ordered K2Mg0.5Cd0.5Sn (P-6m2) was studied in PBEsol, where its volume per atom equals 35.4 Å3/atom.
Within PBEsol, the point defect V(Ta) (q = 0) in Ta2Nb5 (I4/mmm) (35-atom supercell) is found to have a D(E) averaged from about 0.4 eV below to about 0.4 eV above E_F of 1.333 states/eV per atom.
N substituting for O (site 1 of 7) in Al2Ti2GeO9 (C2/m) (1 in 18) was studied in TM (remark: doubtful: it includes the strain energy of another functional's geometry), where its ΔE_sub equals 4.48 eV.
Within N12-SX, ordered Hg0.75Zn0.25Se (100) (I-42m) (film thickness 15.0 Å) is found to have a computed band gap of 1.10 eV.
Within HSE12s+SOC, a sheet of TiTe2 (P63mc) (1 layer) (remark: doubtful) is found to have a vacuum work function of 4.72 eV. As measured, TiTe2 (1T-CdI2 type, P-3m1) has a work function of 5.5 eV ((001) face, very-low-energy electron diffraction).
A neutral Nb vacancy in NbTi3Si3Ge (Pm) (32-atom cell, from the pure elements) was studied in HSE06 (remark: doubtful: it includes the strain energy of another functional's geometry), where its E_form equals 1.55 eV.
Within SOGGA, a film, in (010) orientation, of VNi2Ge (approximately 8 Å thick, indexed in the unit cell of the ordered structure) is found to have a D(E) averaged from about 0.2 eV below to about 0.2 eV above E_F of 0.805 states/eV per atom.
Within r2SCAN, ordered Hg0.2Zn0.8S0.6Te0.4 (010) (Cm) (film thickness 6.1 Å) is found to have an E_vac − E_VBM of 5.80 eV.
Within LDA, RuRhAl2 (110) (Fm-3m) (film thickness 10.5 Å) (remark: doubtful) is found to have a D(E) averaged from about 0.2 eV below to about 0.2 eV above E_F of 0.488 states/eV per atom.
The point defect Sb(S) (site 3 of 3) in Hg5ZnS3Se3 (P3m1) (1 out of 9) was studied in PBEsol, where its ΔE_sub equals 1.78 eV.
Zr3NbN3 (010) (Cmcm) (film thickness 9.0 Å) was studied in HSE06, where its vacuum work function equals 2.46 eV.
Sr2Fe2OSe2F2 (I4/mmm) was studied in HSE06, where its total magnetic moment per atom equals 0.89 μB per atom.
The point defect V(La) (q = 0) in La2PtAu3Al4 (P-4m2) (30-atom supercell) was studied in HSE06, where its D(E) averaged from about 0.4 eV below to about 0.4 eV above E_F equals 0.440 states/eV per atom.
Within r2SCAN, U2O2Te (I4/mmm) (remark: doubtful) is found to have a D(E) averaged from about 0.2 eV below to about 0.2 eV above E_F of 0.620 states/eV per atom and a spin polarization around the Fermi energy of 99.90 %.
MgFeBi2O6 (R3) was studied in r²SCAN+rVV10, where its D(E) averaged from about 0.4 eV below to about 0.4 eV above E_F equals 0.228 states/eV per atom, its spin polarization around the Fermi energy equals 98.64 % and its largest local spin magnetic moment μ_spin equals 3.348 μB.
Within PBEsol, the point defect Co(Zr) (q = 0) in ZrCo5 (F-43m) (24-atom cell, Co-rich growth conditions) is found to have an E_form of 1.60 eV.
Within r2SCAN, ordered SrScAgTe0.5Se2.5 (Cm) is found to have a volume per atom of 25.7 Å3/atom.
Within r2SCAN, the point defect P(O) (3-fold site) in β-hafnium molybdate (1 out of 32) is found to have a total spin magnetic moment of the cell of 1 μB and a largest local spin magnetic moment μ_spin of 0.446 μB.
PtZn7 (Fm-3m) was studied in rev-vdW-DF2 (remark: doubtful: it includes the strain energy of another functional's geometry), where its formation enthalpy equals -0.14 eV atom⁻¹.
Within PET-OMAD-S (machine-learned potential), tungsten dioxide (Fm-3m) is found to have a volume per atom of 9.7 Å3/atom. When WO2 (P21/c) is measured, the volume is 11.09 Å³/atom (diffraction).
Within PBEsol, MgHfPd2 (Cmmm) is found to have a volume per atom of 17.1 Å3/atom.
Within mBEEF, CaSnO3 (Cmcm) is found to have a computed band gap of 3.46 eV. Experiment gives CaSnO3 (orthorhombic perovskite, Pnma) a band gap of 4.4 eV.
Ni3Sb (100) (I4/mmm) (film thickness 5.5 Å) was studied in r2SCAN, where its mean distance to the closest neighbouring atom equals 2.503 angstrom, its film thickness (nucleus to nucleus) equals 3.911 angstrom and its min. internuclear distance equals 2.462 angstrom.
ordered ThTlAuSe0.5S2.5 (Amm2) was studied in HSE06, where its E_onset (α = 10 μm⁻¹) equals 2.935 eV, its reflectance at 589 nm equals 27.59 %, its refractive index at 589 nm equals 3.213, its optical constant k at λ = 589 nm equals 0.000, its refractive index at 193 nm equals 1.827 and its optical constant k at λ = 193 nm equals 1.956.